DFT results

r2SCAN meta-GGA run on LuRhZn (space group No. 62) finished: computed energy band gap = 0.0 eV
r2SCAN meta-GGA run on Na5Cr2Nb3O10 (space group No. 187) finished: computed energy band gap = 1.3 eV
HSE06 hybrid DFT run on silver selenide (space group No. 63) finished: computed energy band gap = 1.4 eV; vs experiment: Ag2Se (P212121): band gap = 0.2 eV (polycrystal)
r2SCAN meta-GGA run on potassium silanide (space group No. 160) finished: computed energy band gap = 2.9 eV
r2SCAN meta-GGA run on γ-manganese oxyhydroxide finished: computed energy band gap = 1.3 eV
HSE06 hybrid DFT run on Mg2HgF6 (space group No. 162) finished: computed energy band gap = 5.0 eV
HSE06 hybrid DFT run on CsTl4BrF4 (space group No. 63) finished: computed energy band gap = 3.9 eV
HSE06 hybrid DFT run on Li2PbSiS4 (space group No. 121) finished: computed energy band gap = 3.1 eV; vs experiment: band gap = 2.51 eV (tetragonal)
r2SCAN+rVV10 run on (As4S4)(NH3)2 (space group No. 5) finished: computed energy band gap = 2.1 eV
HSE06 hybrid DFT run on Sb2TeSe2 (space group No. 166) finished: computed energy band gap = 0.8 eV
HSE06 hybrid DFT run on KZnP (space group No. 194) finished: computed energy band gap = 1.7 eV
PBE0 run on CsGaF4 (space group P4/mmm) finished: computed energy band gap = 8.5 eV